Computed values

formula & symmetry & system & theory & remark & result & measured \\
\hline
Ir$_{3}$PtAg$_{4}$ intermetallic & P-6m2 & - & PET-OMat-S (machine-learned potential) & - & B$_{0}$ 183 GPa & - \\
A-type yttrium(III) oxide & P-3m1 & (11-20)-oriented surface, film thickness 5.5 Å & DFT (PBE) & - & conduction band minimum below the vacuum level 1.67 eV & Y2O3 (Ia-3): electron affinity 1.84 eV \\
Ca$_{2}$InN (calcium indium nitride) & P2$_{1}$/m & - & optB86b-vdW & - & electronic density of states near the Fermi level (within about 0.4 eV) 0.279 states/eV per atom & - \\
ordered PtGe$_{0.5}$Si$_{0.5}$ & P2$_{1}$/m & (010)-oriented surface, film thickness 3.6 Å & optB88-vdW & - & work function Φ 5.03 eV & - \\
IrPtSi$_{2}$ (iridium platinum silicide) & - & (100) surface slab, around 7 Å in thickness, indices relative to the ordered structure's axes & optB88-vdW & - & computed band gap 0.00 eV & - \\
Ta6C5Si & C2/m & (100) surface, 9.7 Å film & DFT (PBE) & - & work function Φ 3.91 eV & - \\
Nb$_{2}$Mo$_{3}$ intermetallic & I4/mmm & - & r2SCAN meta-GGA & - & average volume per atom 16.5 A^3/atom & - \\
Sn$_{2}$Si$_{3}$C$_{4}$Ge & P3m1 & - & PET-OMat-S (machine-learned potential) & - & c$_{44}$ 77.52 GPa & - \\
Ti$_{2}$SiGeO$_{8}$ & Immm & neutral vacancy on the O sublattice (VO) (next to 1 Ge, 1 Si and 1 Ti), 36-atom simulation cell & HSEsol & - & computed largest gap near E$_{F}$ 1.860 eV; computed electronic gap between occupied and empty levels 1.860 eV & - \\
copper & - & (001)-oriented surface, film thickness 5.3 Å & DFT (PBEsol) & - & work function Φ 4.76 eV & work function 4.59 eV (fcc, single crystal, (001) face) \\
Si$_{6}$Sn$_{3}$Ge$_{2}$C & P3 & - & PW91 & doubtful: it includes the strain energy of another functional's geometry & E$_{mix}$ (ref. Si$_{2}$SnGe and Si$_{2}$SnC, both P31m) 29.72 meV atom⁻¹ & - \\
GeSe2 & - & (110) film, about 7 Å thick, with S for the outermost Se & RPBE+D3 & - & DOS at the Fermi level 0.347 states/eV per atom & - \\
CdCl2-type CoCl2 & R-3m & - & r2SCAN+rVV10 & - & average volume per atom 20.4 A^3/atom & volume 21.09 Å³/atom (diffraction) \\
MnCoP & Pnma & - & r2SCAN meta-GGA & - & magnetic moment per atom 1.03 μB per atom & saturation moment per atom 1.01 μB (powder, magnetization) \\
YScInN3 & I4mm & (110) surface, 7.0 Å film & DFT (PBEsol) & - & specific surface energy 1.00 J/m2 & - \\
Zr3Ge3N8 & R3 & Sb substituting for Zr, 1 in 6 & DFT (PBE) & doubtful: the moment doesn't fit the electron count, so bands are partly filled on this k-mesh & net spin magnetic moment per cell 0.779 μ_B; largest atomic spin magnetic moment 0.178 μ_B & - \\
HfNi$_{2}$Si$_{2}$ (hafnium nickel silicide) & I4/mmm & (100)-oriented surface, film thickness 3.7 Å & DFT (PBE) & - & electronic density of states near the Fermi level (within about 0.2 eV) 0.604 states/eV per atom & - \\
In4S5Se & C2 & (100) surface, 4.9 Å film & DFT (PBE) & - & ionization energy 6.15 eV & - \\
FeNiB$_{2}$ (iron nickel boride) & Pmc2$_{1}$ & (010)-oriented surface, film thickness 3.9 Å & r2SCAN meta-GGA & doubtful & electronic density of states near the Fermi level (within about 0.2 eV) 0.977 states/eV per atom & - \\
MoW$_{2}$S$_{5}$Te & Cm & - & GLLB-SC & - & computed E$_{g}$^dir 1.933 eV & - \\
wurtzite CdS & P63mc & - & HSE06@PBE & - & computed E$_{g}$^dir 2.045 eV & band gap 2.4 eV (greenockite) \\
InAl$_{5}$Te$_{3}$Se$_{3}$ & - & nanosheet & LAK & doubtful & conduction band minimum below the vacuum level 3.62 eV & - \\
BaHgO$_{2}$ (barium mercury oxide) & R-3m & - & DFT (PBE) & - & enthalpy of formation -1.62 eV per atom & - \\
Zn$_{3}$Si$_{2}$GeN$_{6}$ & P31m & Ga-on-Si substitution (GaSi), 1 out of 6 & DFT (PBE) & - & ΔE$_{sub}$ 1.10 eV & - \\
hcp hafnium & P6$_{3}$/mmc & (10-10)-oriented surface, film thickness 16.4 Å & rev-vdW-DF2 & - & electronic density of states near the Fermi level (within about 0.2 eV) 1.077 states/eV per atom & - \\
ZrHfS$_{2}$Se$_{2}$ & Cm & nanosheet, 2 ML & PBE+D3(BJ) & - & ionization energy 5.73 eV & - \\
FeB-type TiSi & Pnma & Ge substituting for Si, 1 in 16 & PET-OMAD-S (machine-learned potential) & - & ΔE$_{sub}$ 0.39 eV & - \\
LMP & I-4 & - & vdW-DF-cx & - & largest atomic spin magnetic moment 4.559 μ_B & LiMnPO4 (Pnma): ordered moment 4.29 μB (for Mn) \\
ilmenite-type zinc metatitanate & R-3 & - & MACE-MPA-0 (machine-learned potential) & - & enthalpy of formation -2.53 eV per atom & formation enthalpy -309.1 kcal/mol (298 K) \\
C49-titanium disilicide & - & (001)-oriented surface, film thickness 8.9 Å & DFT-LDA & - & electronic density of states near the Fermi level (within about 0.2 eV) 0.363 states/eV per atom & - \\
CoCu$_{2}$ intermetallic & P-3m1 & - & DFT (PBEsol) & - & lattice parameter a 2.482 Å; unit cell dimension c 6.224 Å; mass per unit volume 9.301 g/cc; average nearest-neighbor distance ⟨d$_{NN}$⟩ 2.482 Å; smallest interatomic separation 2.482 Å & - \\
9R-zinc(II) sulfide & - & (11-20)-oriented surface, film thickness 5.8 Å & HSE06 hybrid DFT & - & computed E$_{g}$^dir 3.815 eV & bulk ZnS (β, F-43m): band gap 3.6 eV (0 K) \\